Crystal, Symmetry, Case, Functional, Remark, Result, observed
HfTiNi2Ge4, P4mm, -, MACE-MPA-0 (machine-learned potential), -, elastic constant C44 84.41 GPa; Poisson's ratio (Hill average) 0.274; longitudinal speed of sound in a polycrystal 4.982 km/s; transverse speed of sound in a polycrystal 2.782 km/s; elastic Debye temperature 369.6 K, -
orthorhombic Tl3Na6SbAs2O12, I222, -, M05-2X, -, calculated band gap 6.6 eV, -
hexagonal Zr4ZnC2Bi, P-6m2, -, DFT-PBEsol, -, energy of formation -0.7 eV/atom, -
monoclinic Cr7Ga3, C2/m, -, DFT-r2SCAN, doubtful, density of states within about 0.2 eV of the Fermi level 0.354 states/eV per atom; spin polarisation near the Fermi level -4.46 %; shear modulus (Hill average) 74.58 GPa; Young's modulus (Hill average) 175.4 GPa; largest spin moment on one atom 3.151 μB; Poisson's ratio (Hill average) 0.176, -
cubic V6RuCo, Pm-3, +1% uniaxial strain along [001], DFT-r2SCAN, -, "density of states within about 0.2 eV of the Fermi level 0.777 states/eV per atom; energy relative to the unstrained cell 1.281 meV/atom; uniaxial stress, positive in tension 3.533 GPa", -
orthorhombic Li2SiO3, Cmc21, +2.4% uniaxial strain along [010], DFT-PBEsol, -, volume 10 Å³/atom, unstrained Li2SiO3 (Cmc21): volume = 9.84 Å³/atom (diffraction)
orthorhombic Nb3WMo3, Fmm2, "-2.25% uniaxial strain along [010], other dimensions held", DFT-r2SCAN, -, mean distance to the nearest neighbour 2.724 Å; shortest distance from Nb to its first shell of neighbours 2.737 Å; longest distance from Nb to its first shell of neighbours 3.287 Å, -
monoclinic Cu2SiSe3, Cc, -2.4% biaxial strain in the (010) plane, DFT-HSE06, -, calculated smallest direct gap 1.599 eV; hole mass (harmonic mean over directions) 0.356 m_e, -
tetragonal Ba4AsTe2Br, I4/mmm, -, PET-OMAD-S+D3(BJ) (machine-learned potential), -, bulk modulus 32 GPa, -
trigonal ZrO2, P3121, on the lattice of TiO2, WC, -, mean electron mass 1.35 m_e, -
triclinic C10H10FeN4O10, P-1, at 4.5 GPa, DFT-HSE06, -, mean electron mass 2.22 m_e, -
tetragonal Fr2NiH4, I4/mmm, on the lattice of Fr2PtH4, DFT-HSE06, -, mean distance to the nearest neighbour 2.029 Å; mean distance from the Ni site to its 4 nearest neighbours 1.542 Å, -